First-principles data

According to EAM (force field), Ag1 Al6 in R3̄ has an elastic constant C44 of 24.44 GPa, a Poisson's ratio (Hill average) of 0.366, a longitudinal speed of sound in a polycrystal of 5.681 km/s, a transverse speed of sound in a polycrystal of 2.610 km/s and an elastic Debye temperature of 342.8 K.
As measured, unstrained PdTe (NiAs-type hexagonal, P63/mmc) has a resistivity of 61.7 μΩ cm (single crystal, 300 K, four-probe resistivity). According to DFT (PBEsol), kotulskite (PdTe) in P63/mmc (+1.5% biaxial strain in the (0001) plane) has a phonon-limited resistivity at 300 K of 21.7 μΩ cm.
In experiments on unstrained LiO (P63/mmc), the optical gap is 3.0 eV (powder, 295 K, UV/Vis diffuse reflectance). According to HSE06@PBE, hexagonal lithium peroxide ((112̄0) plane strained biaxially by -1.5%) has a calculated smallest direct gap of 4.519 eV.
When Al1 Cu1 (C2/m) is measured, the volume is 14.03 Å³/atom (diffraction). At the DFT (PBEsol) level, Al1 Cu1 in P6₃/mmc shows a volume of 15.0 Å³/atom.